{"formula": "orthorhombic ordered CdS0.125Se0.125Te0.75", "sg": "Pmm2", "xc": "MACE-MPA-0+D3(BJ) (machine-learned potential)", "volume [Å³ per atom]": 32.8}
{"formula": "W6Re", "sg": "C2/m", "xc": "GGA-PBEsol", "formation energy [eV per atom]": 0.04}
{"formula": "trigonal ordered Cd0.25Zn0.75O", "sg": "P3m1", "case": "neutral point defect V_Zn (site 1 of 3), 32-site supercell, all Δμ = 0 relative to the elemental phases", "xc": "GGA-PBE", "remark": "doubtful: it includes the strain energy of another functional's geometry", "formation energy [eV]": 5.20}
{"formula": "(11-20)-oriented trigonal ordered Ge0.75Si0.25 surface", "sg": "P3m1", "case": "4.0 Å film with H-terminated surfaces", "xc": "GGA-PBE", "distance between the film's outermost nuclei other than H [Å]": 1.969, "shortest distance between two atoms other than H [Å]": 2.402}
{"formula": "monoclinic ordered ZrS0.5Se1.5", "sg": "Cm", "case": "two-dimensional structure, thickness of 3 layers", "xc": "rev-vdW-DF2", "hole mass (harmonic mean over directions) [m_e]": 0.192}
{"formula": "SnGeSiN4", "sg": "Cm", "case": "neutral Ge vacancy (6-fold site), 28-atom cell", "xc": "GGA-PBE", "mean outward shift of the defect site's first shell of neighbours [Å]": 0.096, "largest shift of a host atom [Å]": 0.248}
{"formula": "tetragonal Zr2N", "sg": "P42/mnm", "xc": "WC", "density of states within about 0.2 eV of the Fermi level [states/eV per atom]": 0.520}
{"formula": "tetragonal cadmium chromium selenide", "sg": "I41/amd", "case": "point defect Ti_Cr, 1 in every 8 substituted", "xc": "r²SCAN", "lattice constant a [Å]": 7.672, "lattice constant c [Å]": 10.82, "mean distance from the doped site to its 6 nearest neighbours [Å]": 2.607, "change in volume per atom [%]": 0.881}
{"formula": "orthorhombic NiPtSi2", "sg": "Pmn21", "case": "point defect In_Si (site 2 of 2), dopant: In, 12.5%", "xc": "GGA-PBEsol", "density of states within about 0.4 eV of the Fermi level [states/eV per atom]": 0.267}
{"formula": "monoclinic sodium silicide", "sg": "C2/c", "xc": "HSE06@PBE", "calculated widest gap near the Fermi level [eV]": 1.744, "calculated gap between filled and empty levels [eV]": 1.744}
{"formula": "Zn8S4Se3Te", "sg": "Pm", "xc": "Stillinger-Weber (force field)", "shear modulus (Hill average) [GPa]": 31.85, "Young's modulus (Hill average) [GPa]": 84.42, "highest zone-centre vibration of the computed cell [cm⁻¹]": 442.0}
{"formula": "Ca2GeO4", "sg": "P21/c", "case": "N substituting for O (site 2 of 4), 1 in 16", "xc": "GGA-PBE", "remark": "doubtful: it includes the strain energy of another functional's geometry", "substitution energy [eV]": 4.86}
{"formula": "(11-20)-oriented hexagonal ZnMnO2 surface", "sg": "P-6m2", "case": "7.1 Å slab", "xc": "GGA-PBEsol", "remark": "not the ground state", "density of states within about 0.2 eV of the Fermi level [states/eV per atom]": 0.148, "spin polarisation near the Fermi level [%]": 73.63, "largest spin moment on one atom [μB]": 4.282}
{"formula": "orthorhombic GaBP2", "sg": "Pmc21", "xc": "revPBE", "remark": "doubtful: the gap is so narrow that the bands may be inverted", "mean electron effective mass [electron masses]": 0.32}
{"formula": "orthorhombic Co2W2BP", "sg": "Pmn21", "xc": "MACE-MPA-0 (machine-learned potential)", "shear modulus (Hill average) [GPa]": 139.4, "Young's modulus (Hill average) [GPa]": 366.7, "Poisson's ratio (Hill average)": 0.315, "longitudinal speed of sound in a polycrystal [km/s]": 6.257, "transverse speed of sound in a polycrystal [km/s]": 3.250, "elastic Debye temperature [K]": 486.1}
{"formula": "(100)-oriented tetragonal MoTiC surface", "sg": "I-4m2", "case": "4.2 Å slab", "xc": "r²SCAN", "work function [eV]": 3.95}
{"formula": "hexagonal Gd2O3", "sg": "P-3m1", "case": "(0001) surface, 6.0 Å film", "xc": "rigid-ion Morse (force field)", "surface energy [J/m²]": 0.55}
{"formula": "gallium phosphide", "xc": "MACE-MPA-0 (machine-learned potential)", "volume [Å³ per atom]": 20.9, "experimental value": "volume = 20.24 Å³/atom (diffraction)"}
{"formula": "HfSSe", "sg": "P2/m", "case": "sheet, 4 layers", "xc": "HSE06@PBE", "calculated smallest direct gap [eV]": 1.395}
{"formula": "(11-20)-oriented trigonal ordered In0.5Ga0.5Sb surface", "sg": "P3m1", "case": "8.9 Å slab", "xc": "LAK", "electron affinity [eV]": 3.71}
{"formula": "Ga5P2As2Sb", "sg": "Cm", "case": "(010) surface, 6.0 Å film", "xc": "PBE0@PBE", "ionization potential [eV]": 5.75}
{"formula": "NiSi2", "sg": "Fm-3m", "case": "(311) surface, 8.1 Å film", "xc": "vdW-DF2", "density of states within about 0.2 eV of the Fermi level [states/eV per atom]": 0.265}
{"formula": "(10-11)-oriented rhombohedral AlGaO3 surface", "sg": "R-3", "case": "8.1 Å slab", "xc": "GGA-PBEsol", "surface energy [J/m²]": 1.90}
{"formula": "(110)-oriented indium antimonide surface", "case": "9.2 Å slab", "xc": "PET-OMat-S (machine-learned potential)", "surface energy [J/m²]": 0.35}